{"formula": "Ag1 Br4 Cs1 Cu1 Li1", "sg": "C2, no. 5", "xc": "rSCAN", "remark": "doubtful: it includes the strain energy of another functional's geometry", "enthalpy of formation [eV atom⁻¹]": -1.21}
{"formula": "Ba2ZrTiO6", "sg": "Fm-3m", "case": "-1.5% uniaxial strain along [111]", "xc": "rigid-ion Morse (force field)", "strain energy [meV atom⁻¹]": 2.550, "stress along the uniaxial loading direction (positive for tension) [GPa]": -3.978}
{"formula": "Al1 Ge1 Hf2 Si1", "sg": "Cm, no. 8", "xc": "vdW-DF-cx", "remark": "doubtful: it includes the strain energy of another functional's geometry", "E_mix (ref. Hf2AlSi2 and Hf2AlGe2, both Immm) [meV atom⁻¹]": 4.296}
{"formula": "Ti-Ru-Zn compound Ti2RuZn", "sg": "P4/mmm, no. 123", "case": "+1% [001] uniaxial strain", "xc": "DFT-PBEsol", "remark": "without LO-TO splitting", "highest optical phonon frequency at Γ [cm^-1]": 306}
{"formula": "yttrium titanium germanide YTi2Ge2", "sg": "I4/mmm, no. 139", "xc": "mBEEF", "computed VBM–CBM gap [eV]": 0.00}
{"formula": "GaAl3As3Sb", "sg": "Cm", "case": "-1.5% biaxial strain in the (100) plane, other dimensions held", "xc": "DFT-PBEsol", "remark": "without LO-TO splitting", "highest optical phonon frequency at Γ [cm^-1]": 366}
{"formula": "SnPb3F4Br4", "sg": "Cm", "case": "+1.6% uniaxial strain along [010]", "xc": "optB88-vdW", "remark": "doubtful: the cells may differ in a second way, such as a distortion that only some of them made, so their differences needn't come from the stated change", "computed VBM–CBM gap [eV]": 2.59}
{"formula": "Hf-V-Ru compound Hf4VRu", "sg": "P4/mmm, no. 123", "xc": "DFT-HSE06", "remark": "not the ground state; doubtful: it includes the strain energy of another functional's geometry", "enthalpy of formation [eV atom⁻¹]": -0.35}
{"formula": "K5AuO2Te", "sg": "P4/mmm", "xc": "HSE03+SOC", "V/N [Å3/atom]": 30.1}
{"formula": "yttrium ruthenium aluminum silicide Y3RuAl3Si2", "sg": "P-62m, no. 189", "xc": "DFT-PBEsol", "elastic stiffness coefficient c33 [GPa]": 190.7, "elastic stiffness coefficient c44 [GPa]": 100.1, "Poisson's ratio (Hill)": 0.214, "longitudinal wave speed cL in a polycrystal [km s⁻¹]": 6.350, "vt (polycrystal) [km s⁻¹]": 3.828, "θD^el [K]": 472.8}
{"formula": "ZnO2", "sg": "Pa-3", "xc": "DFT-r2SCAN", "length of lattice vector a [angstrom]": 4.873, "ρ_calc [g/cc]": 5.591, "average nearest-neighbor distance ⟨dNN⟩ [angstrom]": 1.687, "shortest O nearest-neighbour distance [angstrom]": 1.481, "distance from oxygen to the furthest atom in its first coordination sphere [angstrom]": 1.481, "measured": "a = 4.871 Å (cubic, X-ray diffraction), density 5.5 g/cm³ (298 K)"}
{"formula": "W-Cu-Ag-Al compound W4CuAgAl6", "sg": "C2/m, no. 12", "xc": "DFT-PBEsol", "lowest zone-centre optic mode frequency (negative when imaginary) [cm^-1]": -30.32}
{"formula": "InSb (indium antimonide)", "case": "+2.4% [110] uniaxial strain", "xc": "SCAN", "strain energy [meV atom⁻¹]": 3.377, "stress along the uniaxial loading direction (positive for tension) [GPa]": 1.418}
{"formula": "Ag-Al compound AgAl", "sg": "Pmma, no. 51", "xc": "SCAN", "computed VBM–CBM gap [eV]": 0.00}
{"formula": "lanthanum nickel gallium carbide La2NiGaC", "sg": "P4/mmm, no. 123", "xc": "r²SCAN+rVV10", "N(E) within ~0.2 eV of EF [states/eV per atom]": 0.797}
{"formula": "potassium iridium sulfide KIrS2", "sg": "R-3m, no. 166", "xc": "optB88-vdW", "lowest zone-centre optic mode frequency (negative when imaginary) [cm^-1]": 112.9}
{"formula": "Ca-In-Sn compound CaIn2Sn2", "sg": "P-3m1, no. 164", "case": "with the lattice vectors of CaIn2Ge2", "xc": "DFT-HSE06", "N(E) within ~0.2 eV of EF [states/eV per atom]": 0.120}
{"formula": "wurtzite aluminum antimonide", "sg": "P63mc, no. 186", "xc": "r²SCAN+D3(BJ)", "remark": "doubtful: it includes the strain energy of another functional's geometry", "ΔE relative to the ZB phase [meV atom⁻¹]": 8.40}
{"formula": "titanium platinum indium antimonide Ti2Pt2InSb", "sg": "I-42d, no. 122", "xc": "DFT-HSE06", "enthalpy of formation [eV atom⁻¹]": -0.94}
{"formula": "MgZn2Cd4O7", "sg": "Imm2", "xc": "DFT (LDA)", "E_mix (ref. MgZn6O7 and MgCd6O7, both Imm2) [meV atom⁻¹]": 9.175}
{"formula": "Hf2TiNbN4", "sg": "P3m1", "xc": "DFT-PBEsol", "incompressibility [GPa]": 292}
{"formula": "zirconium chromium germanide ZrCrGe", "sg": "I4/mmm, no. 139", "xc": "DFT-r2SCAN", "remark": "doubtful: the cells may be in different spin or electronic states, so their differences needn't come from the stated change", "N(E) within ~0.4 eV of EF [states/eV per atom]": 0.579, "frequency of the highest optical mode at Γ in the computed cell [cm^-1]": 315.9}
{"formula": "tetragonal silicon disulfide", "sg": "I-42d, no. 122", "case": "strained +2.25% in shear between [110] and [001]", "xc": "DFT-r2SCAN", "lowest zone-centre optic mode frequency (negative when imaginary) [cm^-1]": 124.1, "average electronic part of the relative permittivity": 4.850, "zero-frequency electronic refractive index (directional average)": 2.202}
{"formula": "As1 Ga1 In1 N1", "sg": "Pmn21, no. 31", "case": "(001)-plane biaxial strain: -1%", "xc": "r²SCAN+SOC", "V/N [Å3/atom]": 18.6}
{"formula": "strontium bismuth iodide Sr2BiI", "sg": "R-3m, no. 166", "xc": "PET-OMAD-S (machine-learned potential)", "V/N [Å3/atom]": 39.3}
{"formula": "SrLa2TiO6", "sg": "R-3", "xc": "DFT-PBEsol", "remark": "without LO-TO splitting", "highest optical phonon frequency at Γ [cm^-1]": 656}
{"formula": "zirconium molybdenum nitride ZrMoN2", "sg": "Amm2, no. 38", "xc": "DFT-PBEsol", "incompressibility [GPa]": 300}
{"formula": "Li-V-Os-Pb compound LiVOsPb", "sg": "F-43m, no. 216", "xc": "DFT (LDA)", "remark": "doubtful: the gap is so narrow that the bands may be crossed or inverted", "computed VBM–CBM gap [eV]": 0.12}
{"formula": "Ge2 Mg3 O8 Zn1", "sg": "P-3m1, no. 164", "xc": "DFT-PBEsol", "zero-frequency electronic refractive index (directional average)": 1.869, "ne − no": 0.010}
{"formula": "1T-niobium ditelluride", "case": "+1.5% [11-20] uniaxial strain", "xc": "HSE06+D3(BJ)", "V/N [Å3/atom]": 24.1, "measured": "unstrained NbTe2 (C2/m): volume 26.20 Å³/atom (diffraction)"}
{"formula": "S2 Sc4 Se1 Si1", "sg": "P2/m, no. 10", "xc": "PET-OMat-S (machine-learned potential)", "enthalpy of formation [eV atom⁻¹]": -1.54}
{"formula": "InGaPSb", "sg": "Pmm2", "xc": "DFT-r2SCAN", "enthalpy of formation [eV atom⁻¹]": -0.25}